Simulation summary

Task: estimate the r2SCAN+U result for SnNi3Li2O8 (C2/m).
Answer: largest atomic moment 0.98 μB, magnetisation 0.16 T and lead of parallel spins over the best other order 4 meV per magnetic atom

Task: estimate the RPA, on RPBE's structures result for a (0001)-oriented Rh6CaSiAs3 surface (P-6m2) (sites: 2).
Answer: adsorption energy of CO in the RPA -2.03 eV

Q: What does derived from HSE06, and from the study of doping limits (r2SCAN+rVV10, against HSE06's band edges) give for SnIn5Sb3Te (C2221)?
A: The span between the two doping limits is 0.21 eV.

Q: What does DFT (r2SCAN) give for Bi2SnZn (I-42d)?
A: The density is 7.20 g/cm³, the energy above competing phases is 45 meV/atom, the cohesive energy is 2.26 eV/atom and the states at Fermi level is 0.05 per eV per atom.

Task: estimate the DFT (r2SCAN) result for Ta11InSi24 (C2).
Answer: formation energy -0.32 eV per atom

Task: estimate the DD-r2SCANH with spin-orbit coupling result for InZnPS (R3m).
Answer: excess of the least direct gap over the band gap by DD-r2SCANH 0.00 eV

Q: What does r2SCAN+rVV10 give for CrSiTe3 (R-3)?
A: The volume is 27.9 Å³ per atom.

Task: estimate the r2SCAN+rVV10 result for IrSn7Zn8Cu8Ag8Se32 (C2).
Answer: net magnetic moment 0.00 μB per atom

Q: What does hybrid DFT (HSE06) give for CdMg2TeO6 (R3)?
A: The volume is 11.4 Å³ per atom.

Q: What does DFT (r2SCAN) give for a (010)-oriented In4NiNd surface (Cmcm) (remark: on (010), O next to Nd, H to In and Nd)?
A: The barrier to splitting adsorbed H2O in r2SCAN is 0.66 eV, the transition-state energy for splitting H2O in r2SCAN is -0.232 eV and the energy of H2O's fragments side by side in r2SCAN is -1.11 eV.

Task: estimate the derived from HSE06, and from the study of doping limits (r2SCAN, against HSE06's band edges) result for 6H-SiC.
Answer: span between the two doping limits 5.12 eV

Task: estimate the DFT (r2SCAN) result for Tb2FeCo3 (R-3m) (remark: 4f moments left out).
Answer: net magnetic moment 0.83 μB per atom

Task: estimate the hybrid DFT (HSE06) result for Hf2Sr3O7 (Ccce).
Answer: computed least direct gap 5.73 eV and computed band gap with spin-orbit coupling 5.69 eV

Q: What does DFT (r2SCAN) give for OsRuV2 (Fm-3m)?
A: The density is 12.05 g/cm³, the energy above competing phases is 26 meV/atom, the cohesive energy is 6.27 eV/atom and the states at Fermi level is 0.90 per eV per atom.

Q: What does DFT-PBEsol give for a (101)-oriented NiPrSi2 surface (Cmcm) (nonmagnetic calculation)?
A: The work function is 3.88 eV.

Task: estimate the DFT (r2SCAN) result for a (100)-oriented AlOsNb6 surface (Pm-3).
Answer: surface energy 2.55 J/m²

Q: What does r2SCAN+rVV10 give for the neutral Va_Se defect in VCrSe3 (R-3)?
A: The change of the net moment by a vacancy is 0.92 μB.

Q: What does hybrid DFT (HSE06) give for CrInO3 (Pnma)?
A: The computed least direct gap is 3.33 eV.

Q: What does hybrid DFT (HSE06) give for ZnSb2O4 (P42/mbc)?
A: The volume is 15.8 Å³ per atom.
In experiments on it, the volume is 15.28 Å³/atom (diffraction).

Q: What does r2SCAN+rVV10 give for InCo2Th2 (Cmmm)?
A: The bulk modulus is 105 GPa.

Task: estimate the derived from HSE06, and from the study of self-trapping (r2SCAN, with the carrier's self-interaction removed), with any spin-orbit correction result for Sr2YNbO6 (P21/c).
Answer: computed band gap, with any spin-orbit shift, less the depth of the self-trapped electron's level 3.68 eV

Q: What does r2SCAN, harmonic give for Zr2Ir (I4/mcm)?
A: The lowest optical phonon at Γ (negative if imaginary) by r2SCAN is 83 cm⁻¹, the highest phonon at Γ without the LO shift by r2SCAN is 202 cm⁻¹, the lowest phonon among the waves that double the cell (negative if imaginary) by r2SCAN is -52 cm⁻¹, the most imaginary phonon (negative, or 0 if there is none) by r2SCAN is -52 cm⁻¹ and the top of the phonon spectrum by r2SCAN is 239 cm⁻¹.

Q: What does hybrid DFT (HSE06) give for TlTiSbO6 (P312)?
A: The computed least direct gap is 3.21 eV.

Task: estimate the an optimally tuned hybrid (PBE-based, with a spin-orbit correction) result for MoCaSr2O6 (P21/c).
Answer: computed excess of the least direct gap over the band gap, by the optimally tuned hybrid 0.04 eV

Q: What does RPBE give for a (100)-oriented antiperovskite InTi3C surface?
A: The adsorption energy of H by RPBE is -0.68 eV, the adsorption energy of OH by RPBE is -1.782 eV and the adsorption energy of H less that of OH by RPBE is 1.10 eV.

Task: estimate the DFT (r2SCAN) result for Nb3Ta6Te2S3 (P21/m).
Answer: density 10.68 g/cm³, energy above competing phases 13 meV/atom, cohesive energy 6.33 eV/atom and states at Fermi level 0.46 per eV per atom

Task: estimate the DFT-PBEsol result for Co4Ni3 (P63/m).
Answer: computed band gap 0.00 eV

Task: estimate the DFT (r2SCAN) result for a (112)-oriented RuScP surface (Pnma).
Answer: surface energy 1.74 J/m²

Q: What does optB86b-vdW give for Ca4Se3 (R-3m)?
A: The net magnetic moment is 0.00 μB per atom.

Q: What does DFT (r2SCAN) give for Ta3Cr3N (Fd-3m)?
A: The shear modulus is 141 GPa and the Young's modulus is 358 GPa.

Q: What does the study of a defect (r2SCAN, against HSE06's band edges) give for the Ni_Cu defect in CuGeON (Pmc21)?
A: The defect's formation energy in mid-gap, under the growth that favours it is 0.63 eV.

Task: estimate the a hydrogen-like model (on r2SCAN's band mass) result for a B dopant on a Zn site in orthorhombic SnZn₂GeN₄ (No. 31) (remark: a hydrogen-like estimate).
Answer: defect's donor level by HSE06, below the conduction-band bottom 0.02 eV and defect's deepest level by HSE06, from the nearer band edge 0.02 eV